Computed values

formula; symmetry; system; theory; remark; calculated bandgap energy [eV]; observed
RbKF2; Fm-3m, no. 225; -; DFT-HSE06; -; 8.32; -
Nb4Rh4Sn3Sb; P-43m, no. 215; ε_biax = +0.5% in the (111) plane; DFT-PBEsol; -; 0.00; -
MgTaN2; R-3m, no. 166; -; HISS; -; 0.00; -
MoW2N6; C222, no. 21; at a pressure of 0.5 GPa; HSE03+SOC; -; 1.20; -
ZnGeS3; R-3, no. 148; -; GW (G0W0@r2SCAN); -; 2.17; -
PdAg4Sn; C2/m, no. 12; -; DFT-r2SCAN; -; 0.00; -
InAu2Sb; P1, no. 1; -; optB88-vdW; -; 0.00; -
Ba2LaTaO6; R-3; -2.4% biaxial strain in the (10-10) plane; DFT-HSE06; -; 5.06; -
LiBeP; P63/mmc, no. 194; -; DFT-r2SCAN; -; 0.00; -
LaYGeSe; R3m, no. 160; -; LAK; -; 0.00; -
SiSbSe3; R-3, no. 148; -; r2SCAN+D3(BJ); -; 0.76; -
wurtzite-derived Zn2PN3; -; ε_biax = -1% in the (010) plane; r2SCAN+D4; -; 3.21; unstrained Zn2PN3 (Cmc21): band gap = 3.8 eV (powder, 295 K, diffuse reflectance)
LiTaPtZn; F-43m, no. 216; -; DFT-HSE06; -; 1.10; -
Ag2HgGeS4; I-42m, no. 121; -; HSE12; -; 1.64; -
Cd5S3Te2; Imm2, no. 44; -; DFT (LDA); doubtful: the gap is so narrow that the bands may be crossed or inverted; 0.05; CdS0.6Te0.4 (alloy): optical gap = 1.54 eV (film, direct allowed transition, Tauc plot)
BaPb3Sb2O; I4mm, no. 107; -; DFT-HSE06; -; 0.36; -
Na2SeS; P63mc; -; SOGGA11-X; -; 3.72; -
PbCu2O2; I41/amd, no. 141; -; DD-r2SCANH+SOC; -; 1.42; PbCu2O2 (C2/c): band gap = 1.7 eV (powder, optical measurement)
Hf6TeSe3; Amm2; +1% biaxial strain in the (001) plane; rVV10; -; 0.00; -
Mn2STe; Pmn21; at 1.5 GPa; DFT-PBEsol; -; 0.00; -
MgAg2SiSe4; I-42m, no. 121; uniaxially strained by +3% along [001]; rev-vdW-DF2; -; 0.61; -
Nb3Te; Pm-3n; -; DFT-HSE06; -; 0.00; band gap = 0 eV (A15, a metal, no gap)
BAl2PAs2; I-4m2, no. 119; -; r2SCAN+D3(BJ); -; 1.09; -
Sc3In2Al2N7; R-3m, no. 166; ε_biax = +1% in the (0001) plane; r2SCAN+rVV10; -; 1.12; -